Computed values

formula; symmetry; measured; functional; remark; result
wurtzite zinc monosulfide; -; ZnS (F-43m): highest zone-centre phonon = 277.5 cm⁻¹ (16 K, Raman scattering); DFT-PBE; without LO-TO splitting; highest phonon wavenumber at q = 0 (without LO–TO splitting) 322 cm-1
BiIr2NbS8; #31; -; PBE+D3(BJ); -; average volume per atom 20 Å3/atom
In2B2AsSb3; #25; -; PET-OMat-S (machine-learned potential); "doubtful: it relaxed to a cell whose proportions differ from the given one's by over 8%; without LO-TO splitting"; highest phonon wavenumber at q = 0 (without LO–TO splitting) 486 cm-1
Cu6AlGe; Pmm2; -; SevenNet-l3i5 (machine-learned potential); -; B0 136 GPa
thallium metaniobate; #57; -; DFT-PBEsol; -; E_f -2.0 eV atom⁻¹
wurtzite GaSb; P63mc; -; WC; -; frequency of the lowest Γ-point optical mode (negative values denote imaginary frequencies) 37.23 cm-1
Heusler TiCo2Sn; -; volume = 13.91 Å³/atom (diffraction); MACE-MPA-0 (machine-learned potential); -; average volume per atom 14 Å3/atom
Co2RuSi6; #164; -; DFT-PBE; -; average DOS within approximately ±0.2 eV of the Fermi level 0.369 states/eV per atom